According to HSE06, Zr3V3Ir2 (Pmm2) has an enthalpy of formation of -0.4 eV/atom.
According to r2SCAN, Mg2VO3 (C2/m) has a net spin moment of 0.0 μB/atom.
At the PBEsol level, WTiSn2Se8 (C2/m) shows a volume per atom of 25 Å³ per atom.
According to r2SCAN, Pd2Au3In2 (C2/m) has an average DOS within approximately ±0.2 eV of the Fermi level of 0.276 states/eV per atom, a G_VRH of 28.68 GPa, an E_VRH of 80.32 GPa, a νH of 0.400, a longitudinal sound velocity vl (polycrystalline) of 3.519 km s⁻¹ and a transverse acoustic velocity vT in polycrystalline form of 1.435 km s⁻¹.
At the PBEsol level, Y6In3O2 (I4/mmm) ((001) biaxial strain, ε = +0.8%) shows an average DOS within approximately ±0.4 eV of the Fermi level of 0.535 states/eV per atom, a strain energy Es of 1.009 meV atom⁻¹ and an average in-plane stress (tensile positive) of 1.026 GPa.
According to LDA, B19 MoIr has an average DOS within approximately ±0.2 eV of the Fermi level of 0.648 states/eV per atom and a mean Fermi velocity ⟨vF⟩ of 5.655 10⁵ m/s.
At the HSE06 level, Ir3RuO8 (Immm) (+1% uniaxial strain along [100]) shows an average DOS within approximately ±0.4 eV of the Fermi level of 0.337 states/eV per atom, a strain energy Es of 1.698 meV atom⁻¹ and a σ (uniaxial, tension positive) of 5.363 GPa.
According to PBEsol, AgGa2PSe2 (I-4m2) has an enthalpy of formation of -0.4 eV/atom.
According to r2SCAN, Sn3O4 (Pbam) has a bulk modulus K of 46 GPa.
At the rSCAN level, Co3Mo2Al (P4/mmm) (lattice parameters set to Ti3Mo2Al values) shows a net spin moment of 1.0 μB/atom.
According to TPSS, Fe2Co2Ni (R3m) (-1.2% biaxial strain in the (0001) plane) has a net spin moment of 1.8 μB/atom.
In experiments on NaCrSe2 (R-3m) at ambient pressure, the volume is 20.50 Å³/atom (300 K, diffraction). At the r2SCAN level, NaCrSe2 (P-3m1) (at 4.5 GPa) shows a volume per atom of 19 Å³ per atom.